## ordered GeTe$_{0.875}$Se$_{0.125}$ [R3m]
HSE06, with r2SCAN's spin-orbit correction results
computed band-gap energy (E$_g$) in the PV cell: 0.53 eV

## Sr2AsI [R-3m]
r2SCAN+rVV10 results
density: 4.42 g/cc
energy above the lowest-energy combination of other phases: -57 meV per atom
atomization energy per atom: 3.81 eV/atom

## CsLiZn$_3$O$_4$ [Cm]
hybrid DFT (HSE06) results
computed electronic band gap: 3.5 eV

## CoRuGa(0001) surface [P6$_3$/mmc]
DFT (r2SCAN) results
work function: 4.0 eV

## Ta2Mn3Ru [P63/mmc]
DFT (r2SCAN) results
ΔH$_f$: -0.2 eV/atom

## β-TeI [C2/m]
rev-vdW-DF2 results
net magnetic moment μ: 0.0 μB/atom

## BiSiTe$_3$ [P$\bar{3}$1m]
r2SCAN+rVV10 results
bulk modulus K: 23 GPa

## Cs$_2$S$_3$ (dicesium trisulfide) [Cmc2$_1$]
DFT (r2SCAN) results
shear modulus μ: 6 GPa
E-modulus: 16 GPa

## HfZr$_2$C$_2$ [C2/c]
DFT (r2SCAN) results
cell volume per atom: 15 A^3/atom

## Sr$_2$SiO$_4$ (strontium orthosilicate) [P$\bar{3}$m1]
hybrid DFT (HSE06) results
computed smallest direct band-gap energy E$_g$,dir: 4.35 eV
computed electronic band gap E$_g$ with SOC included: 3.93 eV

## BiMnVO$_5$ [P$\bar{1}$]
r2SCAN+U results
shear modulus μ: 30 GPa
E-modulus: 76 GPa

## Ca$_2$FeAlO$_5$ (tetracalcium aluminoferrite) [Ima2]
DFT (r2SCAN) results
shear modulus μ: 72 GPa
E-modulus: 185 GPa
observed: Young's modulus 125 GPa

## Sb$_3$O$_4$F [P2/c]
r2SCAN+rVV10 results
bulk modulus K: 42 GPa

## FeNi$_3$Al$_2$ [P$\bar{3}$m1]
DFT (r2SCAN) results
bulk modulus K: 180 GPa

## HfMoN$_2$ [Pnma]
DFT (r2SCAN) results
density: 11.59 g/cc
energy above the lowest-energy combination of other phases: 15 meV per atom
atomization energy per atom: 6.65 eV/atom
density of states at the Fermi energy: 0.25 per eV per atom

## KAg2Te2 [P21/m]
hybrid DFT (HSE06) results
computed electronic band gap: 0.0 eV

## rhombohedral Sb2Se3 [R-3m], (0001) surface
r2SCAN+rVV10 results
ionization potential: 5.4 eV
observed: Sb2Se3 (orthorhombic, Pbnm setting, Pnma): ionisation energy 5.13 eV ((100) face, XPS valence band edge and secondary electron cut-off)

## V$_8$Co(5$\bar{4}$$\bar{1}$3) surface [R$\bar{3}$]
DFT (r2SCAN) results
surface formation energy: 2.8 J/m²

## Sb$_3$Te$_2$Se [P$\bar{3}$m1]
rev-vdW-DF2 results
cell volume per atom: 31 A^3/atom

## Ti3Se [Cmcm]
PBEsol+DMFT at 600 K with a fixed double counting, paramagnetic results
band gap of the paramagnetic state from DMFT: 0.0 eV
DFT+DMFT mass enhancement factor: 1.23
Sommerfeld coefficient γ per formula unit from DMFT: 8.8 mJ/(mol K²)
largest equal-time local moment ⟨m_z²⟩^(1/2) from dynamical mean-field theory (DMFT): 1.67 μ_B
largest long-lived local moment along one axis in paramagnetic DMFT: 0.18 μ_B

## boron oxide-II
G0W0@HSE06 results
min. E$_g$^dir (G0W0, HSE06 start): 12.75 eV
E$_g$^dir − E$_g$ (HSE06+G0W0): 0.26 eV

## Sr2Ti6O13 [C2/m], (100) surface
DFT (r2SCAN) results
remark: may be polar
surface formation energy: 0.9 J/m²

## TaRu5Si4 [P4/mmm]
the RPA on formation and cohesion (on r2SCAN's orbitals) results
RPA atomization energy per atom: 6.43 eV/atom
formation energy E$_f$ at the RPA level: -0.548 eV/atom

## NaBO$_2$ (sodium metaborate) [R$\bar{3}$c]
hybrid DFT (HSE06) results
computed smallest direct band-gap energy E$_g$,dir: 6.04 eV

## tetragonal Rb2HgSnTe4 [I-42m]
DFT (r2SCAN) results
bulk modulus K: 17 GPa

## Cu2HgSiTe3Se [Cm]
DFT (r2SCAN) results
density: 6.39 g/cc
energy above the lowest-energy combination of other phases: 26 meV per atom
atomization energy per atom: 2.97 eV/atom

## double perovskite Sr$_2$AlSbO$_6$
DFT (r2SCAN) results
net magnetic moment μ: 0.0 μB/atom

## Zn2InPN4 [Pmn21]
r2SCAN+rVV10 results
net magnetic moment μ: 0.0 μB/atom

## Rb2Mg(H2P2O7)2·2H2O [P-1]
hybrid DFT (HSE06) results
computed electronic band gap: 7.4 eV

## ordered ZnSe$_{0.75}$S$_{0.25}$ [I$\bar{4}$2m]
DFT (r2SCAN) results
density: 5.03 g/cc
energy above the lowest-energy combination of other phases: 5 meV per atom
atomization energy per atom: 2.93 eV/atom

## Sm$_4$Co$_3$Ga$_{16}$ [P4/mmm]
DFT (r2SCAN) results
bulk modulus K: 94 GPa

## MgBeSe$_2$ [I$\bar{4}$2d]
diffusion Monte Carlo on cohesion (with LDA's fixed nodes) results
E$_{coh}$ (DMC): 3.74 eV/atom